NaYO2 (C2/c): calculated and measured properties

Volume
- lab: 13.62 Å³/atom (diffraction)
- calculated, the RPA on the volume (on r2SCAN's orbitals): 13.68 Å³/atom
- calculated, HSE06 hybrid DFT: 13.59 Å³/atom
- calculated, DFT (PBE): 13.93 Å³/atom
- calculated, r2SCAN meta-GGA: 13.58 Å³/atom